Simulation summary

Crystal  Symmetry  System  Theory  Remark  Result  measured
cubic Y3InO6  Ia-3  -  r2SCAN  -  formation energy from the elements -3.34 eV/atom  -
monoclinic Ca2NdTaO6  Pc  -  Boltzmann equation in r2SCAN  -  r2SCAN BTE coherent share of κ_lat at 300 K 30.87 %; r2SCAN Boltzmann-transport lattice thermal conductivity anisotropy (highest/lowest direction) at 300 K 1.10; smallest eigenvalue of the κL tensor at 300 K (r2SCAN-BTE) 1.73 W/m·K; average phonon broadening relative to mode frequency at 300 K from the BTE with the r2SCAN functional 4.48 %; orientationally averaged κ_lat at 300 K from r2SCAN 1.83 W/m·K  -
orthorhombic Gd3NSe3  Pnma  -  Meep, on r2SCAN with the gap of HSE06  -  wire-grid PER at 365 nm 11.2 dB; optical transmission through the wire-grid polarizer (WGP) at 365 nm 80 %  -
trigonal Mg2SCl2  P-3m1  -  r2SCAN  -  volume per atom 21.1 Å^3/atom  -
LuZrN2  R-3m  -  the Boltzmann equation for a metal (r2SCAN, scaled by Ziman's formula, with PBEsol's spin-orbit correction)  -  ρph(77 K) from Ziman's resistivity formula 1.05 micro-ohm cm  -
triclinic Ca2La2MgTi3O12  P1  -  r2SCAN  -  bulk modulus B0 159 GPa  -
monoclinic LiYP4O12  C2/c  -  r2SCAN+rVV10  -  formation energy from the elements -2.65 eV/atom  -
wurtzite-derived Mg2SbN3  -  -  HSE06  -  HSE06 lattice thermal conductivity in the a direction at 300 K from the phonon BTE 38.06 W/m·K; lattice thermal conductivity along the b axis at 300 K from the Boltzmann transport equation with HSE06 38.87 W/m·K; c-axis κl at T = 300 K obtained by solving the BTE at the HSE06 level 48.16 W/m·K; phonon MFP at 50% of cumulative κL at 300 K from the HSE06 Boltzmann transport equation 295.2 nm; isotropic average of κl at 300 K in the absence of isotopic disorder (HSE06 Boltzmann transport calculation) 43.17 W/m·K; 4ph share of the total scattering rate of heat-carrying phonons at 300 K (HSE06 phonon BTE) 2.3 %  -
rhombohedral InSiS3  R-3  -  optB86b-vdW  -  ρ 3.65 g/cc; energy relative to the most stable decomposition products -1 meV atom⁻¹  -
half-Heusler ZrPtSn  -  -  DD-r2SCANH with spin-orbit coupling  -  computed bandgap 1.23 eV  -
ScIrSb  Pnma  -  r2SCAN  -  total magnetic moment per atom 0.00 Bohr magnetons per atom  -
BaLaCuTe3  Pnma  -  r2SCAN  -  volume per atom 34.0 Å^3/atom  volume 32.60 Å³/atom (diffraction)
Mg2GaAsN4  Pmn21  temperature: 300, grain: 20, mass of: As, mass: 31.0  Boltzmann equation in r2SCAN, with As's mass set to 31  -  κl,avg (300 K, BTE, r2SCAN, mass of one element modified) 50.73 W/m·K; largest eigenvalue of κ_lat (r2SCAN, phonon BTE, T = 300 K, one element's mass altered) 56.78 W/m·K; r2SCAN BTE phonon thermal conductivity κph in the direction of poorest heat conduction at 300 K, with one element assigned a different mass 39.18 W/m·K; ratio of κph along the most conductive direction to that along the least conductive at 300 K with one element assigned a different mass (Boltzmann transport, r²SCAN meta-GGA) 1.45; direction-averaged κL at 300 K without isotope scattering (r2SCAN phonon BTE, modified atomic mass for one element) 52.99 W/m·K; average phonon linewidth-to-frequency ratio at 300 K from the r2SCAN Boltzmann transport equation with the mass of one element modified 0.46 %  -
orthorhombic LiGaGeO4(110) surface  Imma  -  r2SCAN  may be polar  specific surface energy 1.35 J/m2  -
NiAs-type ScTe  P6_3/mmc  -  PBEsol  -  logarithmic average phonon frequency ω_log with spin-orbit coupling 13.1 meV; London magnetic penetration depth of the defect-free crystal with spin-orbit coupling (SOC) 72 nm; ξ_clean (incl. spin-orbit coupling) 3316 nm; twice the first moment of the Eliashberg function α²F(ω) with SOC 107 meV²  -
monoclinic Sr3Al2O6  Cm  -  r2SCAN  -  ρ 3.69 g/cc; energy relative to the most stable decomposition products 83 meV atom⁻¹; cohesive energy of the solid 5.82 eV/atom  -